| compound | space group | case | functional | remark | result | experimental value |
|---|---|---|---|---|---|---|
| SrNiAl2 | Cmcm | He at an interstitial site (He_i) | r²SCAN | - | change in total cell magnetisation on addition of one helium atom 0.00 μB | - |
| Ga35AlN36 | P3m1 | - | r2SCANh | - | calculated E_g (with SOC) 3.19 eV; mass density 6.09 g/cm^3; E_compound − E_competing phases 0 meV per atom | - |
| potassium metathioborate | R-3c | - | HSE06 | - | calculated minimum direct band gap 3.73 eV | - |
| ZnFeCrO4 spinel (110) | Imma | - | HSE06, as a correction to r2SCAN+rVV10 | - | ionisation potential at the HSE06 level 6.02 eV; hybrid-functional (HSE06) electron affinity at the most stable facet 3.42 eV | - |
| La2YTe4 | I-42d | - | r2SCAN+rVV10 | - | atomic volume 31.0 A^3/atom | - |
| Pt4Cu3Al (114) | I4/mmm | slab: large | the study of adsorption in BEEF-vdW (on RPBE's structures) | - | BEEF-vdW ensemble uncertainty in the H adsorption energy 0.09 eV; BEEF-vdW ensemble uncertainty in the S adsorption energy 0.20 eV; σ_BEEF-vdW(ΔE_ads(H) − ΔE_ads(S)) 0.15 eV | - |
| CaTi2Bi2O | P4/mmm | (001) surface | r²SCAN | - | surface energy γ 0.27 J m⁻² | - |
| Zr3Cu4Ge2 (11-21) | P-62m | - | r²SCAN | on the Cu side of (11−21), N next to Zr, H to Cu and Zr | E_a(NH3* dissociation, r2SCAN) 0.76 eV; E_TS(NH3 dissociation, r²SCAN) -0.615 eV; E_ads(dissociated NH3, adjacent fragments, r2SCAN) -2.84 eV | - |
| Ti7Ta8WC16 | P-1 | - | r²SCAN | - | bulk elastic modulus 307 GPa | - |
| ZnTiNb2O8 | P2 | - | r2SCAN+rVV10 | - | electron density-of-states effective mass 12.19 m0; hole density-of-states effective mass 4.84 m0; minimum interband spacing to the next-higher band over near-edge electron states 0.01 eV; smallest principal value of the conduction-band effective mass tensor 1.48 m0; maximum directional electron effective mass 24.53 m0; energy of the next band above the CBM at the same k-point, relative to the CBM 0.38 eV | - |
| Ca2FeMoO6 | P21/c | - | HSE06 | - | maximum magnetic moment on an individual atom 3.98 μB; magnetization 0.41 T; energy change from FM to the most stable non-FM ordering 42 meV per magnetic atom | ordered moment 4 μB (for Fe, neutron diffraction), net moment 0.36 μB/atom (give or take 0.1, with Fe on 4% of the Mo sites, at 5 K, by SQUID magnetometry, on a polycrystal) |
| KLiTe | P4/nmm | - | r²SCAN | - | G 13 GPa; elastic modulus (E) 32 GPa | - |
| FeIn7V8O28 | P1 | - | r2SCAN+U | - | E_form -2.19 eV atom⁻¹ | - |
| Ta4GaSi | P4/mcc | - | r²SCAN | - | specific surface energy of the easiest face in its most favourable termination 2.42 J m⁻² | - |
| HfTa2AlC2 | P63/mmc | - | r²SCAN | - | mass density 11.94 g/cm^3; E_compound − E_competing phases 2 meV per atom; cohesive energy E_c 7.62 eV atom⁻¹; DOS at the Fermi level 0.25 per eV per atom | - |
| Cu2HgGeTe3Se (20-1) | Cm | - | r2SCAN+rVV10 | - | surface energy γ 0.49 J m⁻² | - |
| Ti3SnN2 | P63/mmc | - | PBEsol | - | total magnetic moment per atom 0.00 μ_B/atom | - |
| La12Ni23Rh36Ga | P-6m2 | - | r²SCAN | - | bulk elastic modulus 175 GPa | - |
| CoPdGe2 | Pmc21 | - | r²SCAN | - | formation energy of the most stable exchange antisite pair 0.48 eV | - |
| Bi2Si3O9 | P63/m | - | derived from HSE06, and from the study of self-trapping (r2SCAN, with the carrier's self-interaction removed), with any spin-orbit correction | - | calculated separation of the self-trapped hole level from the CBM (any SOC correction included in the gap) 3.19 eV | - |
| LaIr4Ge6 | I-42m | - | r²SCAN | - | total magnetic moment per atom 0.00 μ_B/atom | - |
| Ti3SiN | Cmcm | - | r2SCAN+rVV10 | - | E_form -1.33 eV atom⁻¹ | - |
| V6GaSn | Pm-3 | (211) surface | r²SCAN | - | surface energy γ 2.07 J m⁻² | - |
| Fe8Co2Ga (401) | C2/m | - | r²SCAN | - | surface energy γ 2.42 J m⁻² | - |
| La3SnSi | I4/mcm | - | r2SCAN+rVV10 | the magnetic order is undecided | total magnetic moment per atom 0.11 μ_B/atom | - |
| CuNbO3F | P-1 | - | HSE06 | - | calculated minimum direct band gap 3.73 eV | - |
| Y3ThSb4 | Cmmm | - | r2SCAN+rVV10 | - | bulk elastic modulus 71 GPa | - |
| Zn2Sn2Sb3As | C2 | - | r2SCAN+rVV10 | - | mass density 5.69 g/cm^3; E_compound − E_competing phases 11 meV per atom; cohesive energy E_c 2.81 eV atom⁻¹ | - |
| CaPtO3 | Cmcm | - | r²SCAN | - | STH level depth 0.74 eV; E_ST (hole) 0.15 eV; depth of the small hole polaron state localised on oxygen 0.00 eV | - |
| DyPt4In4 | P63/mmc | - | r²SCAN | - | E_form -0.83 eV atom⁻¹ | - |
| Ta4Nb2Fe7 | R-3m | - | r²SCAN | - | total magnetic moment per atom 0.00 μ_B/atom | - |
| ErCuSi | P63/mmc | - | r²SCAN | - | mass density 7.99 g/cm^3; E_compound − E_competing phases -58 meV per atom; DOS at the Fermi level 0.35 per eV per atom | - |